In the lab, PbS0.5Se0.5 (alloy, Fm-3m) shows a band gap of 0.33 eV (300 K). hybrid DFT (HSE06) predicts that Pb2SSe [Pmmm] has a theoretical Eg of 0.87 eV.

HSE06@PBE gives a sheet of BiSbS3 (+6% biaxial strain in its plane) (remark: doubtful) a CBM depth below vacuum of 5.78 eV.

DFT (PBEsol) gives Mn2Co2N [P4/mmm] a theoretical Eg of 0.00 eV.

rSCAN gives LiPd2Pb [Fm-3m] a theoretical Eg of 0.00 eV.

DFT (PBEsol) predicts that rubidium tetrachloroferrate(III) [P4/mmm] has a total magnetic moment per atom of 0.00 μ_B/atom.

DFT (PBEsol) predicts that an atomically thin sheet of WMoO4 has a CBM depth below vacuum of 5.37 eV.

DFT (PBE) predicts that Cd2SSe [Pmc21] (Pmc21 order with 67% unlike pairs) has an energy difference ΔE with respect to the Pm ordered configuration of -0.963 meV per atom.

DFT (PBEsol) gives Pb3CdTe4 [R-3m] a cell volume per atom of 31.7 Å3/atom.

In the lab, BaS (Fm-3m) shows a volume of 32.58 Å³/atom (diffraction). DFT (PBE) predicts that rock-salt BaS [Fm-3m] has a cell volume per atom of 33.4 Å3/atom.

DFT (PBEsol) predicts that Ga6P2As3Sb [P3m1] has a cell volume per atom of 18.7 Å3/atom.

In the lab, unstrained HfO2 (monoclinic, P21/c) shows a highest zone-centre phonon of 774 cm⁻¹ (highest Raman-active mode, Raman spectroscopy). DFT (PBE) predicts that hafnium oxide [I41/amd] (using the TiO2 cell parameters) (remark: without LO-TO splitting) has a top zone-centre optical mode of 862 cm^-1.

rev-vdW-DF2 predicts that NaAg4Sb2 [R-3m] has a theoretical Eg of 0.00 eV.